First-principles data

Within mBEEF, Eu2 Ge1 Si1 Zn2 [P$\bar{6}$m2] is found to have a volume of 22.4 Å³ per atom. Within PBEsol, Cd1 Cs1 Pr1 Se3 [Cmcm] is found to have a DOS near E$_{F}$ (about ±0.4 eV) of 0.939 states/eV per atom, a spin polarization around the Fermi energy of 99.99 % and a highest spin moment of any atom of 2.034 μB. Pt3 Se4 [R$\bar{3}$m] (under an applied pressure of 1 GPa) was studied in MGGAC, where its DOS near E$_{F}$ (about ±0.2 eV) equals 0.302 states/eV per atom. Ga2AlNAs2 [P3m1] (on the lattice of Ga2AlNP2) was studied in r2SCAN, where its mean nearest-neighbour (NN) spacing equals 2.141 Å and its mean As-site bond distance (CN = 4) equals 2.325 Å. Al1 Ga1 Nb6 [P$\bar{6}$m2] was studied in r2SCAN, where its DOS near E$_{F}$ (about ±0.2 eV) equals 1.271 states/eV per atom. C$_{10}$H$_{10}$FeN$_{4}$O$_{10}$ [P$\bar{1}$] was studied in PBEsol+DMFT, where its long-time d-shell moment in the paramagnet (maximum over sites) equals 3.859 μB and its largest instantaneous d-shell magnetic moment equals 3.880 μB. Br6 Pt1 Sr1 [R$\bar{3}$m] was studied in DD-RSH-CAM, where its calculated bandgap equals 2.44 eV. Within LDA, Co1 Fe1 Hf1 In1 [F$\bar{4}$3m] (constrained to the TiFeCoIn lattice) is found to have a net spin moment of 0.00 μB per atom. Mn3 Mo1 Te8 [R$\bar{3}$m] was studied in rev-vdW-DF2, where its volume equals 25.6 Å³ per atom. C12H14Cl4N4O2Pt [P-1] (at 1.5 GPa) was studied in MN15, where its calculated bandgap equals 4.72 eV. Co4 N1 [Pm$\bar{3}$m] (+2% uniaxial strain parallel to [001]) was studied in MS-PBEl, where its DOS near E$_{F}$ (about ±0.2 eV) equals 0.930 states/eV per atom, its spin polarization around the Fermi energy equals -75.75 % and its highest spin moment of any atom equals 2.042 μB. Measurements on Co4 N1 (Pm-3m) find an ordered moment of 1.48 μB (film, for Co, 300 K, XMCD). Within HSE06, Au2 La3 [P4/mbm] is found to have a calculated bandgap of 0.00 eV. ramsdellite TiO$_{2}$ [Pnma] (under uniaxial strain of +2.4% in the [001] direction, other dimensions fixed) was studied in HSE06, where its calculated bandgap equals 4.12 eV. Experimentally, unstrained TiO2 (anatase, I41/amd) has a band gap of 3.23 eV. Within vdW-DF-cx, Ba2HfOS3 [Immm] (+1% biaxial strain in the (001) plane, other dimensions held) is found to have a strain-induced change in total energy of 3.198 meV/atom and an average in-plane stress (tensile positive) of 2.082 GPa. Within HSE06, Au2 Ba1 Se4 V1 [I222] (antiferromagnetic order between adjacent (110) planes) (remark: doubtful: it includes the strain energy of another functional's geometry) is found to have an energy difference E − E$_{FM}$ (reference initialized as FM) of -2.88 meV per V atom. Al3 N4 Sc1 [R3m] (biaxial ε$_{∥}$ = -2.25%, (11$\bar{2}$0) plane) was studied in mBJ, where its average electron effective mass equals 1.65 mₑ. Within CHGNet 0.3.0 (machine-learned potential), Al3 Rh5 [Cmmm] (biaxial ε$_{∥}$ = -1%, (010) plane) is found to have a volume of 13.8 Å³ per atom. Within r2SCAN, Au5 Os4 [I4/mmm] is found to have a theoretical density of 20.14 g/cm^3, a mean nearest-neighbour (NN) spacing of 2.662 Å, an a of 8.604 Å, a c lattice constant of 3.889 Å and a mean Au-site bond distance (CN = 12) of 2.869 Å. Within LDA, Zn2BiI [P4/mmm] is found to have a DOS near E$_{F}$ (about ±0.2 eV) of 0.329 states/eV per atom and an average electron speed at the Fermi level of 8.876 10⁵ m/s. Within r2SCAN, MgAlInHfO6 [R3] (remark: doubtful: two programs disagree under PBEsol) is found to have a directional harmonic mean hole mass ⟨1/m$_{h}$*⟩⁻¹ of 3.046 mₑ. Fe1 O6 Sc3 [Cmc2$_{1}$] was studied in PBEsol (remark: not the ground state), where its calculated bandgap equals 1.23 eV. Ge7 Si1 [P$\bar{4}$m2] (under an applied pressure of 6 GPa) was studied in HSE06, where its calculated bandgap equals 0.82 eV. Within HSE06, LiNCO [R3m] is found to have an average electron effective mass of 0.68 mₑ. Within PET-OMat-S (machine-learned potential), InPd4BiSb2 [P1] is found to have a volume of 21.5 Å³ per atom. Within PET-OMAD-S (machine-learned potential), Be1 Hg1 Pb1 Se4 [I$\bar{4}$] is found to have a volume of 25.9 Å³ per atom. Co2 Ge1 La2 [R$\bar{3}$m] was studied in rev-vdW-DF2, where its DOS near E$_{F}$ (about ±0.2 eV) equals 1.135 states/eV per atom. Within r2SCAN+D3(BJ), As2 C1 V2 [R$\bar{3}$m] (under biaxial strain of +1.5% in the (0001) plane, other dimensions fixed) is found to have a calculated bandgap of 0.00 eV. B2 Ga2 Ru3 [Cmmm] (+3.6% uniaxial strain parallel to [001]) was studied in PET-OMAD-S (machine-learned potential), where its volume equals 11.3 Å³ per atom. Cr3 Pd1 [Pm$\bar{3}$n] was studied in PET-OMat-S (machine-learned potential), where its volume equals 13.3 Å³ per atom. Within PET-OMat-S (machine-learned potential), As1 Mg1 Ni1 [F$\bar{4}$3m] (constrained to the NiZnAs lattice) is found to have a Voigt–Reuss–Hill shear modulus of 49.35 GPa, a Hill-averaged Young's modulus of 130.0 GPa, a C$_{11}$ of 177.4 GPa, a C$_{12}$ of 88.76 GPa, a C$_{44}$ of 53.02 GPa and a Poisson's ratio from the Hill-averaged bulk and shear moduli of 0.317. Ca1 O3 Sb1 [C2/m] was studied in PBEsol, where its volume equals 13.5 Å³ per atom. Within LAK, Ag8 Pb1 [I4/mmm] (remark: doubtful: it includes the strain energy of another functional's geometry) is found to have a heat of formation of 0.11 eV atom⁻¹.